GeSi2O6 [C222], at 12 GPa by DFT-HSE06 → calculated minimum direct energy gap 6.442 eV
MoS2, sheet, +1.5% uniaxial strain along a shortest lattice vector by DFT-HSE06 → calculated minimum direct energy gap 2.087 eV
GeCO4 [Cc] by PBE0@PBE → calculated minimum direct energy gap 7.334 eV
Ba2ZrTiO6 [Fm-3m], +4.5% biaxial strain in the (001) plane, other dimensions held by DFT-PBE → calculated minimum direct energy gap 1.991 eV
BaAg2S2 [P-3m1], -1.5% biaxial strain in the (10-10) plane by HSE06@PBE → calculated minimum direct energy gap 1.994 eV
cubic perovskite PbTiO3, started as Pm-3m by DFT (LDA) → calculated minimum direct energy gap 1.587 eV
ZnGeN2 [P3m1], +2.4% biaxial strain in the (10-10) plane by DFT-PBEsol (remark: doubtful: the gap is so narrow that the bands may be crossed or inverted) → calculated minimum direct energy gap 0.057 eV; vs observed: unstrained ZnGeN2 (Pna21): band gap = 3.4 eV (photoluminescence)
Ca2TiSnO6 [P4/mmm] by DFT-PBEsol → calculated minimum direct energy gap 2.501 eV
AlNbO4 [P-4m2], on the lattice of ScNbO4 by DFT-PBEsol → calculated minimum direct energy gap 1.833 eV
Sn2GeSiO8 [C2/m] by mBJ → calculated minimum direct energy gap 2.689 eV
19H-SiC, +1.5% biaxial strain in the (11-20) plane by mBJ → calculated minimum direct energy gap 4.003 eV; vs observed: unstrained SiC (3C, F-43m): smallest direct gap = 5.8 eV (X5v-X1c critical point transition, assigned with band calculation, reflectivity)
Sr2ZrSnO6 [I4/m], +2.25% biaxial strain in the (001) plane by PBE0@PBE → calculated minimum direct energy gap 6.500 eV
cubic perovskite CsCdF3 [Pm-3m] by DFT-HSE06 → calculated minimum direct energy gap 6.774 eV
rhombohedral perovskite LaAlO3 by DFT-r2SCAN → calculated minimum direct energy gap 4.457 eV; vs observed: band gap = 5.6 eV (perovskite)
Si3Ge3N8 [Cc], +5.4% shear strain between [001] and [010] by DFT-PBEsol → calculated minimum direct energy gap 3.453 eV
InGaB2N4 [P3m1] by DFT-PBE → calculated minimum direct energy gap 0.929 eV
BaBrI [P3m1] by SCAN → calculated minimum direct energy gap 4.518 eV; vs observed: BaBrI (Pnma): band gap = 5.58 eV (measured exciton peak)
La4S5O [Cm] by HSE06@PBE → calculated minimum direct energy gap 3.754 eV
Ga2Al2P3As [Amm2] by HSE06@PBE → calculated minimum direct energy gap 2.166 eV
ScGaAl2N4 [P3m1], +0.75% biaxial strain in the (0001) plane by DFT-PBE → calculated minimum direct energy gap 3.150 eV
ordered W0.5Mo0.5Se2 [P-6m2] by PBE+D3(BJ) → calculated minimum direct energy gap 1.329 eV; vs observed: W0.5Mo0.5Se2 (alloy, P63/mmc): smallest direct gap = 1.56 eV (optical absorption at room temperature)
In2O3 [P3_121], -0.5% biaxial strain in the (11-20) plane by PBE0@PBE → calculated minimum direct energy gap 2.193 eV; vs observed: unstrained In2O3 (cubic, Ia-3): band gap = 2.8 eV
MgZnSnO4 [Imma], +2.4% biaxial strain in the (001) plane by HSE06@PBE → calculated minimum direct energy gap 2.675 eV
MgY2O4 [I4/mmm] by DFT (LDA) → calculated minimum direct energy gap 3.077 eV
tetragonal SrTiO3, -2.4% biaxial strain in the (001) plane by revPBE → calculated minimum direct energy gap 2.122 eV; vs observed: unstrained SrTiO3 (I4/mcm): band gap = 3.2 eV (single crystal, 4.2 K, spectroscopic ellipsometry)
SnSiGeO6 [P1], -3% biaxial strain in the (001) plane by HSE06@PBE → calculated minimum direct energy gap 5.068 eV
HfSn3O8 [P-4m2], at 4 GPa by HSE06@PBE → calculated minimum direct energy gap 2.850 eV
Ba2ZrSnO6 [P4/mmm] by HSE06@PBE → calculated minimum direct energy gap 4.302 eV; vs observed: BaZr0.5Sn0.5O3 (alloy, Pm-3m): band gap = 4.2 eV (UV-vis diffuse reflectance at room temperature)
HgF2 [P4_2/mnm] by HSE06@PBE → calculated minimum direct energy gap 3.217 eV
Ta2O5 [Pmm2], at 10 GPa by HSE06@PBE → calculated minimum direct energy gap 4.511 eV; vs observed: Ta2O5 (Amm2) at ambient pressure: band gap = 4.0 eV (powder, diffuse reflectance)
ordered MoS1.25Se0.75 [Pm], -2.4% biaxial strain in the (001) plane, other dimensions held by DFT-PBEsol → calculated minimum direct energy gap 1.002 eV
wurtzite LiF [P63mc] by GW (G0W0 from LDA) → calculated minimum direct energy gap 12.92 eV; vs observed: LiF (Fm-3m): band gap = 13.6 eV (direct)